{"formula": "Pt2Ag3", "sg": "R-3m, No. 166", "xc": "optB88-vdW", "remark": "doubtful: it includes the strain energy of another functional's geometry", "formation energy [eV per atom]": 0.0}
{"formula": "YRh2GaSi", "sg": "P4/nmm, No. 129", "xc": "PET-OMat-S (machine-learned potential)", "formation energy [eV per atom]": -1.0}
{"formula": "Ta4WRu", "sg": "P4/mmm", "xc": "r²SCAN+SOC", "remark": "doubtful: it includes the strain energy of another functional's geometry", "formation energy [eV per atom]": -0.3}
{"formula": "Fr2TlAlF6", "sg": "Fm-3m, No. 225", "xc": "r2SCAN", "formation energy [eV per atom]": -3.2}
{"formula": "Ce3UB3C5", "sg": "Pmm2, No. 25", "xc": "HSE06", "remark": "doubtful: it includes the strain energy of another functional's geometry", "formation energy [eV per atom]": -0.4}
{"formula": "Cs2LiAlCl6", "sg": "P-3m1", "xc": "r²SCAN-L", "remark": "doubtful: it includes the strain energy of another functional's geometry", "formation energy [eV per atom]": -2.0}
{"formula": "In2Sb2Te5S", "sg": "Cm, No. 8", "xc": "LDA", "formation energy [eV per atom]": -0.2}
{"formula": "CuIn5", "sg": "I4/mcm, No. 140", "xc": "r²SCAN+SOC", "remark": "doubtful: it includes the strain energy of another functional's geometry", "formation energy [eV per atom]": 0.0}
{"formula": "Ni3Si4", "sg": "C2/m", "xc": "AM05", "remark": "doubtful: it includes the strain energy of another functional's geometry", "formation energy [eV per atom]": -0.5}
{"formula": "Ba4Zn2PNAs2", "sg": "Pm, No. 6", "xc": "PBEsol+D3(BJ)", "formation energy [eV per atom]": -0.9}
{"formula": "Sn3Pb5S2Se4Te2", "sg": "I4/mmm, No. 139", "xc": "LDA", "remark": "doubtful: it includes the strain energy of another functional's geometry", "formation energy [eV per atom]": -0.4}
{"formula": "Ca2TeCl2", "sg": "P-3m1, No. 164", "xc": "HSE06", "remark": "doubtful: it includes the strain energy of another functional's geometry", "formation energy [eV per atom]": -2.2}
{"formula": "CsFeF4", "sg": "P4/nmm, No. 129", "xc": "GAM", "remark": "not the ground state", "formation energy [eV per atom]": -2.5}
{"formula": "SnZnSe2", "sg": "P63mc, No. 186", "xc": "r2SCAN", "remark": "doubtful: it includes the strain energy of another functional's geometry", "formation energy [eV per atom]": -0.5}
{"formula": "MoW2Pt6Cu3", "sg": "Cmmm, No. 65", "xc": "AM05", "remark": "doubtful: it includes the strain energy of another functional's geometry", "formation energy [eV per atom]": -0.3}
{"formula": "BeCd3Te2Se2", "sg": "Cmm2", "xc": "LAK", "formation energy [eV per atom]": -0.6}
{"formula": "Ga6Al4As5P3Sb2", "sg": "C2", "xc": "r2SCAN", "formation energy [eV per atom]": -0.5}
{"formula": "HP2-SiS2", "sg": "P21/c", "xc": "BLYP+D3", "remark": "doubtful: it includes the strain energy of another functional's geometry", "formation energy [eV per atom]": -0.9, "observed": "SiS2 (Ibam): formation enthalpy -250.6 kJ/mol (298 K)"}
{"formula": "Ir2P3N", "sg": "P21, No. 4", "xc": "N12", "formation energy [eV per atom]": -0.3}
{"formula": "CoPt3Ni3", "sg": "Imm2, No. 44", "xc": "TM", "remark": "doubtful: it includes the strain energy of another functional's geometry", "formation energy [eV per atom]": 0.0}
{"formula": "GaAl2B2P5", "sg": "Imm2", "xc": "r2SCAN", "formation energy [eV per atom]": -0.4}
{"formula": "Al3Sb2As", "sg": "Cmcm, No. 63", "xc": "PBEsol", "formation energy [eV per atom]": -0.1}
{"formula": "thortveitite-type Mg2P2O7", "xc": "PBEsol", "formation energy [eV per atom]": -2.7}
{"formula": "V2AlC", "sg": "R3m, No. 160", "xc": "r²SCAN+D3(BJ)-ATM", "formation energy [eV per atom]": -0.6, "observed": "V2AlC (P63/mmc): formation enthalpy -188.3 kJ/mol (298 K, from measured equilibrium temperature)"}
{"formula": "Cs2InBiI6", "sg": "Fm-3m, No. 225", "xc": "PBEsol", "formation energy [eV per atom]": -1.1}
{"formula": "Ta4MnSi", "sg": "P4/mcc, No. 124", "xc": "SevenNet-l3i5 (machine-learned potential)", "formation energy [eV per atom]": -0.3}
{"formula": "Hf2WSi2", "sg": "P4/mbm, No. 127", "xc": "PET-OMat-S (machine-learned potential)", "formation energy [eV per atom]": -0.7}
{"formula": "ZrGeO4", "sg": "P21/c, No. 14", "xc": "r²SCAN+rVV10", "remark": "doubtful: it includes the strain energy of another functional's geometry", "formation energy [eV per atom]": -2.8}
{"formula": "La4GeP2", "sg": "Cmcm, No. 63", "xc": "HSE06", "remark": "doubtful: it includes the strain energy of another functional's geometry", "formation energy [eV per atom]": -1.3}
{"formula": "Fe4Pt4Ni", "sg": "I4/mmm, No. 139", "xc": "BEEF-vdW", "remark": "doubtful: it includes the strain energy of another functional's geometry", "formation energy [eV per atom]": -0.1}
{"formula": "Hf4Ir4Co2Ni2AlGa3", "sg": "Fmm2, No. 42", "xc": "MACE-MPA-0 (machine-learned potential)", "remark": "doubtful: it relaxed to a cell whose proportions differ from the given one's by over 8%", "formation energy [eV per atom]": -0.7}
{"formula": "Y3Sc3AsS5", "sg": "Cm, No. 8", "xc": "r²SCAN+SOC", "formation energy [eV per atom]": -2.1}